Calculated properties

compound	symmetry	system	theory	remark	result	experiment
Ag1 Ga2 Li1 S4	I-4	-	r²SCAN+rVV10	-	net magnetic moment μ 0.00 μ_B/atom	-
Ba2 Sb2 Zn1	Ibam	-	r²SCAN	-	net magnetic moment μ 0.00 μ_B/atom	-
Fe5Ir4	R-3m	-	r²SCAN	-	cell volume per atom 13.2 A^3/atom	-
Ca6Al7O16	I-43d	-	r²SCAN	-	cell volume per atom 14.9 A^3/atom	volume 14.79 Å³/atom (diffraction)
Er2GeS	R-3m	-	r²SCAN	-	bulk elastic modulus 78 GPa	-
Nd3S2Br5	Pnma	-	r²SCAN+rVV10	-	shear modulus G 20 GPa; Young's modulus of elasticity 53 GPa	-
Co1 Hf1 Pt2	P4/mmm	double counting: fixed, kelvin: 600	r²SCAN+DMFT at 600 K with a fixed double counting	-	minimum of the magnetic-ion character at the VBM and at the CBM (DMFT, 0 if gapless or if the gap is set by a wide band) 0.00 %	-
Mo1 O32 Y15(001) slab	Cm	-	r²SCAN	may be polar	surface energy σ 0.75 J m-2	-
Na2 O1	Fm-3m	-	derived from r²SCAN, and from the RPA on the lowest face (on RPBE's orbitals, with r²SCAN's relaxation)	-	RPA Griffith toughness 0.263 MPa √m	-
Ag1 Fe1 Mo2 O8	P2/c	neutral point defect v(O)	r²SCAN+rVV10	-	net moment change per monovacancy (ΔM_vac) 1.99 μ_B	-
Ba2CoZr3F20	P1	-	HSE06	-	computed minimum direct energy gap 3.00 eV	-
Cd2 S3 Zn1	Cmc2_1	-	r²SCAN+rVV10	-	net magnetic moment μ 0.00 μ_B/atom	-